Within SevenNet-l3i5+D3(BJ) (machine-learned potential), TiO2 (titanium dioxide) (space group No. 155) is found to have a mean atomic volume of 23.1 A^3/atom. When TiO2 (P42/mnm) is measured, the volume is 10.39 Å³/atom (300 K, diffraction).

Within r2SCAN+rVV10, SiC (silicon carbide) (space group No. 187) (uniaxial strain ε = +1% along [1-100]) (remark: without LO-TO splitting) is found to have an ω_max(Γ) of 1012 cm^-1. In the lab, unstrained SiC (3-layer polytype, F-43m) shows a highest zone-centre phonon of 795 cm⁻¹ (Raman).

NaNiSe2 (space group No. 15) ((001) plane strained biaxially by -1%) was studied in PET-OMat-S (machine-learned potential) (remark: doubtful: it relaxed to a cell whose proportions differ from the given one's by over 8%), where its energy relative to the unstrained structure equals 0.772 meV per atom and its mean in-plane normal stress in the tension-positive convention equals -0.566 GPa.

OsPAs (space group Pmn21) was studied in MACE-MPA-0 (machine-learned potential), where its bulk modulus B equals 204 GPa.

Within PBE, Cs2Au2Br5Cl (space group No. 42) is found to have a directionally averaged hole effective mass (harmonic mean) of 0.266 m0.

Within SevenNet-l3i5 (machine-learned potential), InB3N3P (space group No. 156) (remark: doubtful: it includes the strain energy of another functional's geometry) is found to have a formation enthalpy of 0.40 eV atom⁻¹.

Within r²SCAN, MoVTi2Se8 (space group No. 10) is found to have an average DOS within approximately ±0.4 eV of the Fermi level of 0.427 states/eV per atom, a near-EF spin polarization of 32.13 % and a largest single-site spin moment (m_max) of 1.432 μB.

Within PBEsol, Li6SiWS8 (space group No. 111) is found to have a formation enthalpy of -0.96 eV atom⁻¹.

Ba2SnRuO6 (space group No. 225) was studied in SevenNet-l3i5 (machine-learned potential), where its VRH shear modulus G equals 69.80 GPa, its Hill Young's modulus EH equals 181.2 GPa, its elastic tensor component C11 equals 242.3 GPa, its elastic tensor component C12 equals 102.8 GPa, its elastic tensor component C44 equals 69.83 GPa and its Poisson's ratio (Hill) equals 0.298.

scheelite-type potassium pertechnetate (pressurized to 9 GPa) was studied in r²SCAN, where its mean atomic volume equals 13.8 A^3/atom. Experimentally, KTcO4 (I41/a) at ambient pressure has a volume of 16.99 Å³/atom (diffraction).

ordered Hg0.5Zn0.5Te (space group No. 160) ((0001) plane strained biaxially by +1%) was studied in PBEsol, where its mean atomic volume equals 31.6 A^3/atom.

Within PBE, 3R-calcium disilicide ((0001) plane strained biaxially by +1.2%) is found to have a calculated energy gap of 0.00 eV. Experimentally, unstrained CaSi2 (3-layer polytype, R-3m) has a band gap of 0 eV (metallic, no gap).

Within optB88-vdW, Pd (palladium) is found to have an average DOS within approximately ±0.2 eV of the Fermi level of 2.204 states/eV per atom, an average Fermi velocity of 2.793 10⁵ m/s, a VRH shear modulus G of 42.21 GPa, a Hill Young's modulus EH of 117.2 GPa, an elastic tensor component C11 of 205.6 GPa and an elastic tensor component C12 of 158.9 GPa. In experiments on it, the shear modulus is 43.6 GPa (fcc, 298 K, annealed), the Young's modulus is 117 GPa (fcc), the C11 is 226.2 GPa (280 K) and the C12 is 177.1 GPa (single crystal, 293 K, ultrasonic).

Within PBEsol, Nb2N3 (space group P-3m1) is found to have an average DOS within approximately ±0.2 eV of the Fermi level of 0.360 states/eV per atom, a VRH shear modulus G of 164.0 GPa, a Hill Young's modulus EH of 419.9 GPa, an elastic tensor component C11 of 506.1 GPa, an elastic tensor component C12 of 197.8 GPa and an elastic tensor component C13 of 186.2 GPa.

CaCd2ZnO4 (space group P3m1) was studied in PBEsol, where its directionally averaged hole effective mass (harmonic mean) equals 0.550 m0.

Rb2AgSbCl6 (space group No. 225) ((111) plane strained biaxially by +2.4%) was studied in r²SCAN, where its mean atomic volume equals 30.4 A^3/atom.

Within PBE, CoFe (space group No. 65) (pressurized to 2 GPa) is found to have an average DOS within approximately ±0.2 eV of the Fermi level of 0.757 states/eV per atom, an average Fermi velocity of 4.092 10⁵ m/s, a near-EF spin polarization of -59.73 % and a largest single-site spin moment (m_max) of 2.658 μB. Measurements on Fe0.5Co0.5 (alloy) at ambient pressure find an ordered moment of 2.9 μB (for Fe, neutron diffraction).

YSc2AlN4 (space group R-3m) was studied in r²SCAN, where its directionally averaged hole effective mass (harmonic mean) equals 0.417 m0, its VRH shear modulus G equals 133.0 GPa, its Hill Young's modulus EH equals 328.4 GPa, its elastic tensor component C11 equals 385.9 GPa and its elastic tensor component C12 equals 132.3 GPa.

Within PET-OMat-S (machine-learned potential), LaAgTa2O7 (space group I-4m2) is found to have a mean atomic volume of 15.1 A^3/atom.

Within r²SCAN, Ti3Cu2Al2 (space group No. 107) is found to have a mean atomic volume of 14.8 A^3/atom.

zinc-blende GaP (space group F-43m) was studied in PET-OMAD-S (machine-learned potential), where its mean atomic volume equals 20.1 A^3/atom. Experiment gives GaP (F-43m) a volume of 20.24 Å³/atom (diffraction).

Within PBE, HfSiO4 (hafnium silicate) (space group No. 216) is found to have a formation enthalpy of -3.09 eV atom⁻¹. Measurements on HfSiO4 (hafnon (zircon structure), I41/amd) find a formation enthalpy of -2050.6 kJ/mol (298 K, drop solution calorimetry).

Within PET-MAD-S 1.6 (machine-learned potential), PbZnS2 (space group No. 166) is found to have an elastic tensor component C44 of 29.51 GPa.

trigonal selenium (space group No. 154) (ε_biax = +1.6% in the (10-10) plane, all other strains zero) was studied in r2SCAN+D4, where its energy relative to the unstrained structure equals 2.677 meV per atom and its mean in-plane normal stress in the tension-positive convention equals 1.083 GPa.

AlGa2N3 (space group No. 9) was studied in HSE06, where its calculated min. direct gap equals 3.828 eV. As measured, AlGa2N3 (alloy, P63mc) has a band gap of 4.09 eV (film, photoluminescence peak).

Within HSE06, ScTaO4 (scandium tantalate) (space group No. 14) ((001) plane strained biaxially by -3.6%) is found to have a calculated min. direct gap of 5.565 eV.

HfZrGe2O8 (space group No. 82) ((100) plane strained biaxially by +1%) was studied in MACE-MPA-0 (machine-learned potential), where its energy relative to the unstrained structure equals 2.368 meV per atom and its mean in-plane normal stress in the tension-positive convention equals 3.493 GPa.

YScInN3 (space group Cmcm) was studied in PBE, where its formation enthalpy equals -1.06 eV atom⁻¹.

Within PBE, GaAlO3 (space group No. 155) (ε_biax = -3.6% in the (10-10) plane, all other strains zero) is found to have an average nearest-neighbour interatomic distance of 1.859 Å, a minimum first-shell distance around Ga of 1.880 Å and a maximum distance from Ga to its first-shell neighbors of 2.087 Å.

In4PN3 (space group P-43m) was studied in r²SCAN, where its formation enthalpy equals -0.03 eV atom⁻¹.

Na2CaFeF7 (space group No. 46) was studied in PBE+U, where its mean atomic volume equals 15.5 A^3/atom.

trilayer nickelate La438 was studied in PBE, where its mean atomic volume equals 13.8 A^3/atom. Experiment gives La4Ni3O8 (I4/mmm) a volume of 13.72 Å³/atom (diffraction).